Calculations on In7As3Sb4 (space group #146) with DFT-HSE06 yield a calculated lowest direct bandgap of 0.250 eV.
As measured, Ga2S3 (Cc) has a band gap of 3.4 eV. With HSEsol, we obtain for monoclinic Ga2S3 (space group Cc) a calculated bandgap energy of 2.88 eV.
With N12-SX, we obtain for CuBiO2 (space group #194) a calculated lowest direct bandgap of 2.889 eV.
When unstrained Mn3WO6 (Ni3TeO6-type, R3) is measured, the ordered moment is 4.4 μB (for Mn, 5 K, neutron powder diffraction). Calculations on Mn3WO6 (space group R-3) (-1% uniaxial strain along [11-20]) with rSCAN (remark: not the ground state) yield a highest spin magnetic moment among all atomic sites of 4.482 μB.
Calculations on HfZr3P4 (space group #164) (+3.38% shear strain between [11-20] and [1-100]) with N12 yield a D(E) averaged from about 0.4 eV below to about 0.4 eV above E_F of 0.300 states/eV per atom.
Calculations on VPb (space group #198) with DFT-PBEsol yield an atomic volume of 18.8 Å³ per atom.
Calculations on WMo2S3Se3 (space group #8) with PET-MAD-S 1.6 (machine-learned potential) (remark: doubtful: it includes the strain energy of another functional's geometry) yield an E_form of -0.85 eV atom⁻¹.
Calculations on Sn5S2SeTe2 (space group #107) with mTASK yield a conduction-band effective mass of 0.18 mₑ.
With SCAN, we obtain for KBrF2 (space group #166) a calculated lowest direct bandgap of 3.129 eV.
Calculations on LaInSeTe (space group #160) with PET-OMat-S (machine-learned potential) yield a C44 of 16.84 GPa, a ν_H of 0.245, a longitudinal wave velocity of the polycrystalline aggregate of 2.870 km/s, an aggregate shear-wave velocity V_S of 1.667 km/s and a θ_D from elastic constants of 168.2 K.
With GFN1-xTB (tight binding), we obtain for Ag8Pb (space group #139) an atomic volume of 19.3 Å³ per atom.
With PBEsol0, we obtain for MgLi2SnS4 (space group #121) a calculated bandgap energy of 3.96 eV.
Calculations on LuAlH6 (space group R-3m) with DFT-PBEsol yield an E_form of -0.28 eV atom⁻¹.
Calculations on MgZn3STe3 (space group #38) (+1% uniaxial strain along [100]) with DFT-r2SCAN yield a conduction-band effective mass of 0.15 mₑ.
With PET-OMat-S (machine-learned potential), we obtain for Hf3Si2O10 (space group #166) a lowest zone-centre optic mode frequency (negative when imaginary) of -301.1 cm⁻¹.
With DFT-r2SCAN, we obtain for BaIn2SnO6 (space group R-3) (on the lattice of SrIn2SnO6) a C33 of 157.9 GPa, a C44 of 35.13 GPa, a ν_H of 0.325, a longitudinal wave velocity of the polycrystalline aggregate of 5.627 km/s, an aggregate shear-wave velocity V_S of 2.865 km/s and a θ_D from elastic constants of 382.0 K.